DFT results

* D023 hafnium trialuminide, +3% biaxial strain in the (110) plane: DFT-r2SCAN (110) out-of-plane strain -0.904 %
* rhombohedral LuAl$_3$O$_6$ (R3, No. 146): DFT-PBEsol (remark: doubtful) hole eff. mass (directional harmonic avg.) 2.198 m_0
* trigonal GaAl$_2$B$_3$N$_6$ (P3m1, No. 156): DFT-r2SCAN lowest zone-centre optic mode frequency (negative when imaginary) 110.2 cm^-1, average electronic part of the relative permittivity 4.753, isotropically averaged refractive index n(λ → ∞) 2.180, refractive index difference n$_e$ − n$_o$ 0.002
* SnGe7Pb4 (P3m1): rev-vdW-DF2 mean density of states in a window of roughly ±0.4 eV centred on E$_F$ 0.258 states/eV per atom
* wurtzite Si$_{0.5}$Ge$_{0.5}$, +3.6% biaxial strain in the (0001) plane: MS2 ΔE vs. the undeformed cell 35.36 meV atom⁻¹, average in-plane normal stress (+ tensile, − compressive) 6.909 GPa
* cubic lanthanum ferrite (Pm$\bar{3}$m, No. 221), at 6 GPa: DFT-PBE (remark: doubtful) maximum local spin moment 2.389 μ_B; vs measured: LaFeO3 (orthorhombic perovskite, Pnma) at ambient pressure: ordered moment 4.6 μB (for Fe)
* cubic WIr (Pm$\bar{3}$m, No. 221), on the lattice of WAg: LDA+SOC mean density of states in a window of roughly ±0.2 eV centred on E$_F$ 1.734 states/eV per atom, average Fermi velocity 3.748 10⁵ m/s
* cubic MoSn (P2$_1$3, No. 198): PET-MAD-S 1.6 (machine-learned potential) enthalpy of formation 0.31 eV atom⁻¹